First-principles data

chalcopyrite AgGaS2 (I-42d, #122), under uniaxial strain of -1.5% in the [001] direction
functional: DFT-HSE06
volume: 22 Å³ per atom
measured: unstrained AgGaS2 (I-42d): volume = 21.15 Å³/atom (diffraction)

V2TaSn (Cmcm, #63), biaxial ε∥ = -0.75%, (001) plane
functional: DFT-PBEsol
volume: 16 Å³ per atom

Cd2Zn2S3Te (Amm2, #38), pressurized to 4 GPa
functional: PET-OMat-S (machine-learned potential)
volume: 24 Å³ per atom

A15 Nb3Ge (Pm-3n), +1.5% uniaxial strain along [110]
functional: r2SCAN+SOC
volume: 17 Å³ per atom
measured: unstrained Nb3Ge (Pm-3n): volume = 17.25 Å³/atom (diffraction)

Mg3BeN2O (P4/mmm, #123)
functional: MACE-MPA-0+D3(BJ) (machine-learned potential)
volume: 10 Å³ per atom

K2HfTeO6 (Fm-3m, #225), under uniaxial strain of -1.2% in the [001] direction
functional: DFT-r2SCAN
volume: 13 Å³ per atom

NaAuS2 (P4/mbm)
functional: PET-MAD-S 1.6+D3(BJ) (machine-learned potential)
volume: 21 Å³ per atom

NaAgF2 (P21/m)
functional: DFT-PBEsol
volume: 13 Å³ per atom